At the r²SCAN+rVV10 level, a neutral vacant Te site in Ba4Ge2Te5Se3 (P1) (Te-rich) shows a formation energy E_f of 1.0 eV.
At the DFT (r2SCAN) level, a neutral vacant Fe site in Ba3Fe2O6 (I4/mmm) shows a net magnetic moment of the vacancy supercell relative to the pristine supercell of 2 μ_B.
According to r²SCAN+rVV10, RuTeSe (P213) has a theoretical minimum direct energy gap of 0.77 eV.
According to r²SCAN+rVV10, α-NaVO3 has a cell volume per atom of 13 Å³/atom. When NaVO3 (Cc) is measured, the volume is 13.74 Å³/atom (diffraction).
At the r²SCANh level, CuMg14AlO16 (Pmmm) shows a cell volume per atom of 9 Å³/atom.
According to DFT (r2SCAN), Fe2Co3Ge (P-3m1) has a mass per unit volume of 8.64 g/cm^3, an energy relative to competing phases of 2 meV/atom, a cohesive energy per atom of 4.77 eV atom⁻¹ and a total density of states (TDOS) at EF of 0.21 per eV per atom.
At the hybrid DFT (HSE06) level, Bi2O2Te (I4/mmm) shows a theoretical minimum direct energy gap of 1.66 eV and a theoretical electronic band gap Eg with SOC included of 0.06 eV.
According to hybrid DFT (HSE06), LaTaO4 (Cmc21) has a cell volume per atom of 14 Å³/atom. In experiments on it, the volume is 13.70 Å³/atom (diffraction).
At the DFT (r2SCAN) level, Ru2IrO6 (P321) shows a cell volume per atom of 10 Å³/atom.
At the DFT (r2SCAN) level, CdZn31O16Se16(310) surface (C2) shows a γ_surf of 0.6 J/m².
At the r²SCAN+rVV10 level, BaCrF5 (P212121) shows a rigidity modulus of 28 GPa and an E of 74 GPa.
At the hybrid DFT (HSE06) level, CdAlSbS (R3m) shows a cell volume per atom of 27 Å³/atom.
According to DFT (r2SCAN), La2Si3O9 (P63/m) has a cell volume per atom of 14 Å³/atom.
At the DFT (r2SCAN) level, Co2GaGe2(01-11) surface (P-3m1) (no spin) shows an E_vac − EF of 4.6 eV.
At the DFT (r2SCAN) level, CdSnO3 (Pnma) shows a bulk modulus B of 186 GPa. In the lab, CdSnO3 (phase not stated) shows a bulk modulus of 185 GPa.
According to r²SCAN0, Sr8Zr7RuO24 (P-1) has a theoretical E_gap of 3.3 eV.
At the DFT (r2SCAN) level, Ag2TiTeO6 (R3) shows a cell volume per atom of 13 Å³/atom.
According to DFT (r2SCAN), a Mg interstitial defect in o-Zr3N4 (remark: may include the filling of a band) has a single-atom magnesium binding energy in the host of -1.97 eV and a single-Mg insertion potential of -0.98 V.
At the r²SCAN+U level, SrMg24Zn3Ni4O32 (I4/mmm) shows a net spin moment of 0.0 Bohr magnetons per atom.
At the DFT (r2SCAN) level, Cu2HfGe (P63/mmc) shows a formation energy per atom of -0.3 eV atom⁻¹.
According to DFT (r2SCAN), Sc2ZnGa5 (Pbam) has a formation energy per atom of -0.5 eV atom⁻¹.
At the DFT (r2SCAN) level, HfTi5C4 (C2/m) shows a formation energy per atom of -0.8 eV atom⁻¹.
According to DFT (r2SCAN), Nd5NiS4 (C2/m) has a rigidity modulus of 41 GPa and an E of 105 GPa.
According to band alignment in G0W0 (on r²SCAN's bands), rock-salt MgS(100) surface has a G0W0 ionization potential of the most stable surface of 6.80 eV and an electron affinity χ at the G_0W_0 level of 1.94 eV.
According to DFT (LDA), TiNb5C6 (C2/m) has a net spin moment of 0.0 Bohr magnetons per atom.
At the DFT (r2SCAN) level, a neutral vacant N site in ThHfZr2N4 (R3m) (N-rich) shows a formation energy E_f of 3.7 eV.
According to r²SCAN+rVV10, Ag2CdGeS4 (I-4) has a net spin moment of 0.0 Bohr magnetons per atom.
At the DFT (r2SCAN) level, Pd4Ag3 (C2/m) (slab: large) shows a DFT-r2SCAN adsorption energy of atomic hydrogen of -0.72 eV.
According to r²SCAN+rVV10, CuGaTeSe (I212121) has a mass per unit volume of 5.84 g/cm^3, an energy relative to competing phases of 24 meV/atom and a cohesive energy per atom of 3.51 eV atom⁻¹.
According to DFT (r2SCAN), PrThN2 (P4/mmm) has a formation energy per atom of -1.7 eV atom⁻¹.
At the the study of a defect in DD-RSH-CAM (with r²SCAN+rVV10's lattice and size correction) level, an O interstitial in Cd4Te6O13Cl6 (P-1) shows a DD-RSH-CAM donor transition level below the conduction band minimum of 4.00 eV.
According to DFT (r2SCAN), HfTa2C2(103) surface (Immm) has a r2SCAN molecular adsorption energy of H2O of -0.75 eV.